Calculated properties

formula, space group, system, theory, remark, result, expt.
GaZnInO₄, R3m, in the GaCdInO₄ lattice, GGA-PBEsol, -, conduction-band effective mass 0.15 mₑ, unstrained GaZnInO4 (R-3m): electron mass 0.2 m_e (Seebeck coefficient against carrier density)
TlGaSSe, P3m1, +0.75% (0001) biaxial strain, PBE+D3(BJ), -, a-axis length 3.895 Å; lattice constant c 16.01 Å; crystal density 6.082 g/cm3; average nearest-neighbor distance 2.550 Å; shortest S–X distance (X in the first shell) 2.442 Å; longest S bond length in the first coordination shell 2.592 Å, -
PbCP₂H₅I₃, Amm2, -, GGA-PBE, -, formation enthalpy -0.02 eV atom⁻¹, -
Sr₂InTaO₆, Fm-3m, -, LDA, -, formation enthalpy -3.10 eV atom⁻¹, -
CrMoC₂, R-3m, -, LDA, -, net spin moment 0.37 μB/atom, -
Mg₃Zn₂S₅, Immm, -, GGA-PBEsol, -, longest Mg bond length in the first coordination shell 2.598 Å, -
MoSSe, P-6m2, -, vdW-DF-C09, -, calculated minimum direct band gap 0.963 eV, -
NbMo₃S₈, P-6m2, +1.5% (0001) biaxial strain, PBE+D3(BJ), doubtful, average DOS within approximately ±0.4 eV of the Fermi level 0.190 states/eV per atom, -
CoZnO₂, Cm, -, rigid-ion Morse (force field), -, Hill-averaged shear modulus GH 36.27 GPa; Hill-averaged Young's modulus 99.75 GPa; maximum zone-centre vibrational frequency of the computational cell 636.4 cm^-1; polycrystalline Poisson's ratio ν (Hill average) 0.375; isotropic aggregate VP 5.743 km/s; isotropic aggregate VS 2.567 km/s, -
silver niobate, Pm-3m, -, GGA-PBEsol, -, crystal density 6.716 g/cm3; average nearest-neighbor distance 2.137 Å; a-axis length 3.947 Å; average of the 6 shortest interatomic distances from the Nb site 1.974 Å, "a = 3.96 Å (cubic Pm-3m, 903 K); AgNbO3 (phase not stated): density 6.8 g/cm³ (theoretical (X-ray) density)"
InN, F-43m, -, PET-OMAD-S+D3(BJ) (machine-learned potential), -, volume per atom 15.2 A^3/atom, InN (P63mc): volume 15.39 Å³/atom (diffraction)
Pb4BeS4Se, Cm, -, PET-OMat-S (machine-learned potential), -, lowest zone-center optical phonon frequency (negative if imaginary) 28.81 cm^-1, -